Calculated properties

Experiment gives unstrained Al4C3 (R-3m) a band gap of 3.0 eV (approximate value). When rhombohedral Al4C3 (R-3m) (+1.5% biaxial strain in the (11-20) plane, other dimensions held) is calculated with HSE, the calculated bandgap is 2.08 eV.
When TaNb₂Mo₅ (I4/mmm) is calculated with PET-OMat-S (machine-learned potential), the atomic volume is 16.6 Å^3/atom.
When Na₂AcYS₄ (P2/m) (under 6 GPa pressure) is calculated with LDA+SOC, the calculated bandgap is 1.81 eV.
We ran HSE on InGa2PSb2 (P3m1) and found that its mean density of states in a window of roughly ±0.2 eV centred on E_F is 0.047 states/eV per atom.
We ran GGA-PBEsol on Ga₂AlP₂As (I4̄m2) and found that its softest optical mode frequency at q = 0 (negative if unstable) is 80.88 cm-1, its mean electronic dielectric constant ε_∞ is 10.59 and its static refractive index n(0) averaged over directions is 3.254.
We ran PET-OMAD-S (machine-learned potential) on CsKSe (P4/nmm) and found that its K_0 is 15 GPa.
We ran GGA-PBEsol on strontium hexafluoroplumbate (R3̄m) and found that its softest optical mode frequency at q = 0 (negative if unstable) is -62.56 cm-1.
We ran MACE-MPA-0 (machine-learned potential) on Co2MnNiB2 (Fmm2) and found that its atomic volume is 8.9 Å^3/atom.
We ran HSE on NbCu2 (Immm) (on the lattice of NbPd2) and found that its mean density of states in a window of roughly ±0.2 eV centred on E_F is 0.469 states/eV per atom and its Fermi-surface average of v_F is 4.440 10⁵ m/s.
When ordered Cd₀.₈Zn₀.₂S₀.₈Se₀.₂ (R3m) ((0001)-plane biaxial strain: +1.2%) is calculated with r²SCAN, the ε(0) is 9.5.
We ran HSE on HfCoZn (Cmcm) (uniaxial strain ε = +0.75% along [100]) and found that its softest optical mode frequency at q = 0 (negative if unstable) is 116.0 cm-1.
When ordered SiS₀.₅Te₁.₅ (Cm) is calculated with rVV10, the highest phonon frequency at q = 0 for the cell used in the calculation is 482.0 cm-1.
When Zr3Ge3Ta2C2 (Fmmm) is calculated with HISS, the atomic volume is 16.4 Å^3/atom.
Experimentally, TiAu (Pmma) has an ordered moment of 0.15 μB (for Ti, at 2 K, by neutron diffraction, on a polycrystal). When B19 TiAu (Pmma) (-2% biaxial strain in the (100) plane) is calculated with HSE, the mean density of states in a window of roughly ±0.2 eV centred on E_F is 0.503 states/eV per atom, the spin polarization near E_F is -14.41 %, the maximum atom-resolved spin moment is 1.099 Bohr magnetons, the E_strain is 13.33 meV per atom and the mean in-plane stress σ_∥ (positive = tensile) is -6.656 GPa.
When Ba₂SrSeO₆ (Fm3̄m) is calculated with optB88-vdW, the atomic volume is 15.4 Å^3/atom.
When Sc3CoAl3Ge2 (P-62m) is calculated with r²SCAN, the mean density of states in a window of roughly ±0.4 eV centred on E_F is 0.336 states/eV per atom.
We ran vdW-DF-cx on Au₂B (Pnnm) and found that its atomic volume is 15.3 Å^3/atom.
We ran r²SCAN+SOC on MgAuPtAl (F-43m) (on the lattice of MgRhPtAl) and found that its mean density of states in a window of roughly ±0.2 eV centred on E_F is 0.259 states/eV per atom and its Fermi-surface average of v_F is 11.78 10⁵ m/s.
We ran GGA-PBEsol on W₂CrFe (Fm3̄m) (remark: doubtful) and found that its Fermi-surface average of v_F is 3.010 10⁵ m/s.
When RuB (P-6m2) is calculated with MS2, the mean density of states in a window of roughly ±0.2 eV centred on E_F is 0.254 states/eV per atom, the Fermi-surface average of v_F is 7.012 10⁵ m/s, the orientationally averaged unscreened plasma frequency is 5.913 eV, the basal-plane Drude plasma energy ħω_p is 6.745 eV, the Drude plasma frequency for light polarized along c is 3.727 eV and the (ρλ)_avg over directions is 10.54 10⁻¹⁶ Ω m².
When BaCoIrCu (Cm) is calculated with r²SCAN+rVV10 (remark: doubtful: it includes the strain energy of another functional's geometry), the enthalpy of mixing ΔH_mix from the R3m end members BaIr₂Cu and BaCo₂Cu is -64.35 meV per atom.
When Ga2B2P3Sb (R3m) is calculated with GGA-PBEsol, the elastic stiffness coefficient c13 is 43.66 GPa, the elastic stiffness coefficient c33 is 239.7 GPa, the elastic stiffness coefficient c44 is 58.95 GPa, the isotropic Poisson ratio (VRH) is 0.222, the theoretical Vickers hardness (H_v, empirical model) is 10.34 GPa and the longitudinal sound speed in the polycrystalline material is 6.525 km s⁻¹.
We ran HSE on Cs2Rb2Au2HCl (P2/m) and found that its avg. distance from Cs to its 6 NNs is 3.480 Å and its avg. distance from Rb to its 6 NNs is 3.476 Å.
When MgVCl6 (R-3) is calculated with MACE-MPA-0 (machine-learned potential), the atomic volume is 23.1 Å^3/atom.
We ran HSE on CsLiSnBr₄Cl₂ (C2) and found that its formation enthalpy is -1.36 eV atom⁻¹.
When NbPd (Pmma) (at the lattice parameters of VPd) is calculated with GGA-PBEsol, the calculated bandgap is 0.00 eV.
We ran SCAN0 on K4InI3Br2 (C2/m) (remark: doubtful: it includes the strain energy of another functional's geometry) and found that its enthalpy of mixing ΔH_mix from the I4/m end members K₄InBr₅ and K₄InI₅ is 8.557 meV per atom.
We ran r²SCAN on ordered ZnS₀.₂₅Se₀.₇₅ (Cm) ((001)-plane biaxial strain: -0.5%) and found that its softest optical mode frequency at q = 0 (negative if unstable) is 57.16 cm-1, its mean electronic dielectric constant ε_∞ is 6.156 and its static refractive index n(0) averaged over directions is 2.481.
We ran SevenNet-l3i5 (machine-learned potential) on Hf2WN (Immm) and found that its softest optical mode frequency at q = 0 (negative if unstable) is 93.46 cm-1.
When B₅N₂PAs₂ (R3m) is calculated with HSE (remark: doubtful), the calculated lowest direct band-gap energy E_dir is 0.663 eV.
When ZnIn2SiN4 (I-42m) is calculated with GGA-PBEsol (remark: without LO-TO splitting), the highest phonon wavenumber at q = 0 (without LO–TO splitting) is 762 cm-1.
When CsAuC₂ (P4₂/mmc) is calculated with DFT-LDA, the average electron effective mass is 0.35 m_0.